compound, symmetry, system, functional, remark, result, expt.
rhombohedral zinc tin oxide (ZnSnO3), No. 155, -1% biaxial strain in the (0001) plane, PBEsol+D3, -, "energy relative to the unstrained cell 2.314 meV/atom; mean in-plane stress, positive in tension -3.288 GPa", -
PbHgS2, R-3m, -, PBE, without LO-TO splitting, highest zone-center phonon frequency 220 cm-1, -
rhombohedral In4GaN3As2, No. 160, -, PBE, -, formation energy 0.16 eV/atom, -
monoclinic molybdenum rhenium selenide (MoReSe4), No. 11, -, optB88-vdW, -, volume 21.8 Å³/atom, -
monoclinic B6N5P, No. 8, +1.2% biaxial strain in the (001) plane, GFN1-xTB (tight binding), -, "hole mass (harmonic mean over directions) 0.603 m_e; energy relative to the unstrained cell 4.542 meV/atom; mean in-plane stress, positive in tension 8.546 GPa", -
lead oxide (PbO), -, "nanosheet, -1.5% uniaxial strain in its plane, at right angles to a shortest lattice vector", PBEsol, -, "energy relative to the unstrained cell -0.071 meV/atom; uniaxial stress, positive in tension 0.021 N/m", -
tetragonal Cd2SeTe, No. 115, -2.4% biaxial strain in the (001) plane, PBE+D3(BJ), without LO-TO splitting, highest zone-center phonon frequency 172 cm-1, -
trigonal indium gallium arsenide (InGaAs2), No. 156, +1.5% biaxial strain in the (11-20) plane, GFN1-xTB (tight binding), -, "energy relative to the unstrained cell 3.697 meV/atom; mean in-plane stress, positive in tension 1.574 GPa", -
GeSb2SeTe3, -, "sheet, +2.4% uniaxial strain in its plane, at right angles to a shortest lattice vector", PBE, doubtful, electron affinity 5.36 eV, -
monoclinic In2SiGeO7, No. 8, -, PBEsol, doubtful, hole mass (harmonic mean over directions) 2.344 m_e, -
K2SeBr6, Fm-3m, +0.5% biaxial strain in the (001) plane, PBE0@PBE, -, calculated band gap 3.08 eV, -
trigonal Pb6C5Ge, No. 156, -, rev-vdW-DF2, -, formation energy 1.32 eV/atom, -
In3AlP2Sb2, R3m, +1% uniaxial strain along [11-20], r²SCAN, -, volume 28.9 Å³/atom, -
WSSe, Cm, "+3% uniaxial strain along [010], other dimensions held", vdW-DF-cx, -, mean electron effective mass 0.51 m_e, -
CsCl-type LiPb, -, -, LDA, -, elastic constant C44 17.91 GPa; Poisson's ratio (Hill average) 0.346; longitudinal speed of sound in a polycrystal 2.633 km/s; transverse speed of sound in a polycrystal 1.277 km/s; elastic Debye temperature 155.8 K, -
Ba2SrPbO, P4/mmm, +2.4% biaxial strain in the (001) plane, PBE, doubtful, energy relative to the unstrained cell 5.777 meV/atom, -
RbSn2N3O12, R-3, -, PBEsol+D3, -, hole mass (harmonic mean over directions) 2.741 m_e, -
tetragonal scandium gallium aluminum nitride (ScGaAl2N4), No. 111, -, LDA, -, mean electron effective mass 0.90 m_e, -
anti-Ruddlesden-Popper Ba4Sb2O, No. 139, -, HSE06@PBE, -, calculated smallest direct gap 1.158 eV, -
rhombohedral niobium aluminum carbide (Nb5Al2C3), No. 166, "+2.25% biaxial strain in the (0001) plane, other dimensions held", PBEsol, doubtful, energy relative to the unstrained cell 19.57 meV/atom, -
rock-salt KI, -, -, GW (G₀W₀@LDA), -, calculated smallest direct gap 6.042 eV, band gap = 6.07 eV (NaCl structure)
orthorhombic Cs2Tl2Br3Cl3, No. 42, "+1.6% uniaxial strain along [010], other dimensions held", r²SCAN+D4, -, mean electron effective mass 0.29 m_e, -
rhombohedral Bi, No. 166, -, r²SCAN, doubtful, density of states within about 0.4 eV of the Fermi level 0.138 states/eV per atom, -
rhombohedral scandium indium nitride (ScInN2), No. 166, -1% biaxial strain in the (10-10) plane, PBEsol, -, volume 11.8 Å³/atom, -
monoclinic nickel arsenide (NiAs2), No. 15, +2% uniaxial strain along [001], PET-OMAD-S (machine-learned potential), -, volume 17.2 Å³/atom, unstrained NiAs2 (Pnnm): volume = 16.29 Å³/atom (diffraction)
cubic intermetallic LiPd, No. 221, on the lattice of MgPd, LDA, -, elastic constant C44 31.09 GPa; Poisson's ratio (Hill average) 0.266, -
trigonal Se, P3221, -, PBE+D3, doubtful: it relaxed to a cell whose proportions differ from the given one's by over 8%, elastic constant C33 88.06 GPa; elastic constant C44 28.62 GPa; Poisson's ratio (Hill average) 0.194, "C33 = 74.1 GPa (hexagonal, single crystal, 300 K), C44 = 18.3 GPa (at room temperature, on a single crystal), Poisson's ratio = 0.27 (from measured elastic constants, ultrasonic)"
monoclinic IrNi3Ge2Si2, No. 6, -, PBE, -, shortest distance from Si to its first shell of neighbours 2.293 Å; longest distance from Si to its first shell of neighbours 2.774 Å, -
elpasolite Cs2LiLaCl6, -, at 2 GPa, PET-OMat-S (machine-learned potential), -, volume 29.2 Å³/atom, -
orthorhombic LaFe2AsN, No. 63, +1% biaxial strain in the (100) plane, PBEsol, -, "density of states within about 0.2 eV of the Fermi level 0.610 states/eV per atom; energy relative to the unstrained cell 2.541 meV/atom; mean in-plane stress, positive in tension 2.853 GPa", -
WMn3Co4P4, Pm, +1.5% biaxial strain in the (100) plane, PBE, -, net magnetic moment 0.85 μB/atom, -
SbB3N4, P-6m2, -, rev-vdW-DF2, -, volume 11.3 Å³/atom, -